Calculated properties

C$_{26}$H$_{20}$FeN$_{10}$O$_4$S$_2$ (P$\bar{1}$, no. 2)
functional: r2SCAN+rVV10
total magnetic moment per atom: 0.06 μB/atom

MnKRb2O4 (Imm2)
functional: r2SCAN+U
electric field gradient V$_{zz}$ at Rb: 7.64 ×10²¹ V/m²
asymmetry parameter of the electric field gradient at Rb: 0.68
magnitude of C$_Q$(Rb): 24.7 MHz
highest zero-field quadrupole resonance frequency of the Rb nuclei: 13.3 MHz
electric field gradient V$_{zz}$ at K: -1.82 ×10²¹ V/m²
asymmetry parameter of the electric field gradient at K: 0.36

Sr$_2$Ca$_2$Zn$_3$Si$_5$ (P$\bar{6}$m2, no. 187)
functional: r²SCAN
unscreened Drude plasma energy: 3.56 eV
minimum unscreened ħω_p over polarizations: 0.22 eV
lowest plasmon energy ħω_pl: 13.12 eV
solar absorptance at zero transmittance: 53 %
fraction of daylight transmitted by a 10-nm-thick film: 29 %
spectral width of the hyperbolic regime: 0.52 eV

Cs$_4$SrSn$_3$Se$_9$ (R3, no. 146)
functional: r2SCAN+rVV10
ratio of bulk modulus to shear modulus: 1.85
longitudinal wave speed c$_L$: 2.72 km/s
sound velocity v$_T$ (shear mode): 1.52 km/s
Debye sound velocity v$_D$: 1.70 km/s
characteristic Debye temperature Θ: 155 K
minimum lattice thermal conductivity: 0.30 W m⁻¹ K⁻¹

Mg$_4$NiZn$_3$ (P4/mmm, no. 123)
functional: r²SCAN
per-atom electron population of the occupied Ni(3d) states: 9.1
occupied Ni 3d band center relative to the Fermi level: -1.57 eV
per-atom electron population of the occupied Zn(3d) states: 10
occupied Zn 3d band center relative to the Fermi level: -7.71 eV

CaAg2In5 (Immm)
functional: r²SCAN
electric field gradient V$_{zz}$ at Ca: 1.63 ×10²¹ V/m²
asymmetry parameter of the electric field gradient at Ca: 0.07
magnitude of C$_Q$(Ca): 1.60 MHz
highest zero-field quadrupole resonance frequency of the Ca nuclei: 0.343 MHz
electric field gradient V$_{zz}$ at Ag: -3.25 ×10²¹ V/m²
asymmetry parameter of the electric field gradient at Ag: 0.84

Fe2Al (I41/amd)
functional: r²SCAN
mean net atomic charge of Fe from Bader analysis: -0.60 e
mean net atomic charge of Al from Bader analysis: 1.20 e

cubic BaPbO$_3$ (Pm$\bar{3}$m, no. 221)
functional: r²SCAN
V/N: 15.8 Å^3/atom
observed: BaPbO3 (C2/m): volume = 15.47 Å³/atom (diffraction)

ordered Ni$_2$Ge$_{0.5}$Si$_{0.5}$ (Pnma, no. 62)
functional: r²SCAN
minimum nickel–silicon bond distance d$_{min}$: 2.25 Å
minimum nickel–germanium bond distance d$_{min}$: 2.27 Å

NbWIr2 (P4/mmm)
functional: r²SCAN
reflectivity at 450 nm: 57 %
reflectivity at 550 nm: 57 %
reflectivity at 633 nm: 53 %
reflectivity at 650 nm: 52 %

Mo$_3$C$_2$ (R$\bar{3}$c, no. 167)
functional: r²SCAN
lightness (L*): 81
CIELAB a*: -1
CIELAB yellow-blue coordinate b*: 3
CIELAB chroma: 3

Zr2AtCl5 (Amm2)
functional: r2SCAN+rVV10
E$_f$: -1.89 eV atom⁻¹

Cs$_4$CaPb$_3$F$_{12}$ (Im$\bar{3}$m, no. 229)
functional: r2SCAN shifted to the HSE06 gap
lowest photon energy with direct absorption coefficient α$_{dir}$ ≥ 10 μm⁻¹: 5.11 eV
linear absorption coefficient (direct transitions, 589 nm): 0.00 per μm
theoretical maximum power conversion efficiency of a 0.5 μm thick solar cell from direct absorption: 0.0 %

In$_3$Te$_2$Se$_2$ (C2/m, no. 12)
functional: r2SCAN+rVV10
mean net atomic charge of In from Bader analysis: 0.96 e
mean net atomic charge of Te from Bader analysis: -0.57 e
mean net atomic charge of Se from Bader analysis: -0.87 e

Rb$_3$NaU$_3$S$_8$ (R$\bar{3}$m, no. 166)
functional: r2SCAN+rVV10
average QTAIM atomic volume of Rb: 28.7 Å^3
average QTAIM atomic volume of Na: 9.1 Å^3
average QTAIM atomic volume of U: 19.9 Å^3
average QTAIM atomic volume of S: 33.7 Å^3

TiNbGa$_2$ (Amm2, no. 38)
functional: r²SCAN
absorptive part of the interband relative permittivity at 0.5 eV: 30
absorptive part of the interband relative permittivity at 0.75 eV: 29
absorptive part of the interband relative permittivity at 1 eV: 26
absorptive part of the interband relative permittivity at 1.25 eV: 27
absorptive part of the interband relative permittivity at 1.5 eV: 23
absorptive part of the interband relative permittivity at 2 eV: 19